Simulation summary

ScHfMg2Ca2Ge4 [Amm2, no. 38] | PBEsol | density of states within about 0.2 eV of the Fermi level 0.365 states/eV per atom
RuP2 (ruthenium diphosphide) [Pnnm, no. 58], at the lattice parameters of RuAs2 | PBE | bulk modulus 78 GPa
TiO2-II [Pbcn], -0.8% uniaxial strain along [001] | MACE-MPA-0 (machine-learned potential) | volume 10.5 Å³ per atom; vs lab value: unstrained TiO2 (P42/mnm): volume 10.41 Å³/atom (diffraction)
low cristobalite (silica), ε = +2% along [001], all other strain components zero | non-SCC DFTB (tight binding) (remark: without LO-TO splitting) | highest zone-center phonon 1186 cm⁻¹; vs lab value: unstrained SiO2 (P41212): highest zone-centre phonon 1196 cm⁻¹ (powder, infrared spectroscopy)